Simulation summary

Compound  Space group  Functional  Volume [Å³ per atom]  measured
wulfenite (lead(II) molybdate)  I4₁/a, #88  r2SCAN  15  volume = 14.88 Å³/atom (diffraction)
CuMg₅O₆  C2/m, #12  r2SCAN  9  -
NpRh3  Pm-3m  r2SCAN  16  volume = 16.41 Å³/atom (diffraction)
rock-salt barium monoxide  -  r2SCAN  21  -